DFT results

HP3-SiS₂, ε_[100] = +1%, uniaxial by r²SCAN → lattice parameter c 8.631 Å, mass density 2.276 g cm⁻³, mean nearest-neighbor separation 2.136 Å, shortest bond length from Si to its first coordination sphere 2.136 Å, first-shell Si bond distance (max.) 2.137 Å, strain averaged over the two transverse directions -0.165 %; vs experimental value: unstrained SiS2 (I-42d): a = 5.42, c = 8.718 Å (diffraction); unstrained SiS2 (orthorhombic, Ibam): density = 2.02 g/cm³
WIn₂AsO₈ [Cmmm] by LDA → average DOS within approximately ±0.4 eV of the Fermi level 0.115 states/eV per atom
Ba₂Mg₂P₂O [I4/mmm] by PBEsol → average volume per atom 21.9 Å³ per atom
Ca2RhPt3 [R-3m] by r²SCAN → lowest Γ-point phonon frequency excluding acoustic modes (imaginary reported as negative) 79.38 cm⁻¹
Cs₂KRbAg₂Sb₂ [Pm] by vdW-DF3-opt2 → ΔHf -0.41 eV atom⁻¹
In₃BN₄ [P4̄3m] by HSE06 (remark: without LO-TO splitting) → maximum zone-center phonon frequency (no LO-TO splitting) 704 cm⁻¹
NaLa₂TaS₃O₃ [Pc] by M06 → theoretical band-gap energy 3.96 eV
CaNi₂As₂ [P3̄m1] by HSE06 → theoretical band-gap energy 0.00 eV; vs experimental value: CaNi2As2 (I4/mmm): band gap = 0 eV (a metal, no gap)
PdPtSn₂ [Pmn2₁] by HSE06 → longitudinal sound velocity vl (polycrystalline) 3.918 km s⁻¹, transverse elastic wave velocity in the polycrystal 1.981 km s⁻¹, Debye characteristic temperature from elastic data 246.3 K
SnS2 [R-3m] by LDA (VWN) → theoretical band-gap energy 0.89 eV; vs experimental value: SnS2 (P-3m1): band gap = 2.17 eV
As4Se3 [R-3m], at 6 GPa by rVV10 (remark: without LO-TO splitting) → maximum zone-center phonon frequency (no LO-TO splitting) 262 cm⁻¹
Ga5PAs3Sb [R3m] by r²SCAN (remark: without LO-TO splitting) → maximum zone-center phonon frequency (no LO-TO splitting) 359 cm⁻¹
TaIr4Al5 [P4/mmm] by OFR2 → average DOS within approximately ±0.2 eV of the Fermi level 0.237 states/eV per atom
Mn₂GeSe₄ [Cmmm] by LDA (remark: not the ground state) → average DOS within approximately ±0.2 eV of the Fermi level 0.480 states/eV per atom, largest local spin magnetic moment μ_spin 3.920 μ_B
InGeSbSe4 [R3m] by HLE17 → theoretical band-gap energy 0.15 eV
SrPdCuGe₂ [I4̄m2] by r²SCAN (remark: without LO-TO splitting) → maximum zone-center phonon frequency (no LO-TO splitting) 206 cm⁻¹